DFT results

According to GGA-PBE, CoNiAl2 [P4/mmm] has a lattice constant a of 2.898 Å, a lattice constant c of 5.690 Å, a density of 5.961 g/cm³ and a mean distance to the nearest neighbour of 2.488 Å. According to LDA, ScInAlN3 [C2/m] has a lattice constant a of 13.39 Å, a lattice constant b of 3.142 Å, a lattice constant c of 6.207 Å, a density of 5.967 g/cm³, a mean distance to the nearest neighbour of 2.084 Å and a β of the conventional cell of 102.9 °. Experimentally, unstrained Te (hexagonal, P3121) has a = 4.457, c = 5.927 Å. Experimentally, unstrained Te (hexagonal-rhombohedral, P3121) has a density of 6.24 g/cm³ (293 K). According to PBE+D3(BJ), trigonal Te [P3121] (-1.5% biaxial strain in the (11-20) plane) has a lattice constant a of 4.271 Å, a lattice constant c of 5.871 Å, a density of 6.760 g/cm³, a mean distance to the nearest neighbour of 2.927 Å, a shortest distance from Te to its first shell of neighbours of 2.927 Å and a longest distance from Te to its first shell of neighbours of 2.929 Å. Experimentally, unstrained Ba2ZrS4 (I4/mmm) has a = 4.854, c = 15.911 Å (single crystal, 100 K, single-crystal X-ray diffraction). According to GGA-PBEsol, Ba2ZrS4 [I4/mmm] (+1% biaxial strain in the (001) plane) has a lattice constant a of 4.983 Å, a lattice constant c of 15.57 Å, a density of 4.244 g/cm³, a mean distance to the nearest neighbour of 2.668 Å, a shortest distance from Zr to its first shell of neighbours of 2.492 Å and a longest distance from Zr to its first shell of neighbours of 2.549 Å. At the GGA-PBE level, a 2D slab of ordered W0.5Mo0.5O3 (+1% uniaxial strain along a shortest lattice vector) shows a lattice constant a of 3.752 Å, a lattice constant b of 3.839 Å, a mean distance to the nearest neighbour of 1.788 Å, a height between the outermost atoms of 6.414 Å, a shortest distance from O to its first shell of neighbours of 1.678 Å and a longest distance from O to its first shell of neighbours of 2.027 Å. At the GGA-PBEsol level, InSbS2 [P-6m2] shows a lattice constant a of 3.641 Å, a lattice constant c of 8.823 Å, a density of 4.930 g/cm³ and a mean distance to the nearest neighbour of 2.691 Å. At the PBE+U level, LiNi2SbO4 [P4/nmm] shows a lattice constant a of 6.841 Å and a lattice constant c of 4.449 Å. According to GGA-PBEsol, Sc4InN5 [Immm] (-0.75% biaxial strain in the (100) plane) has a lattice constant a of 3.210 Å, a lattice constant b of 4.478 Å, a lattice constant c of 15.79 Å, a density of 5.335 g/cm³, a mean distance to the nearest neighbour of 2.216 Å and a shortest distance from N to its first shell of neighbours of 2.193 Å.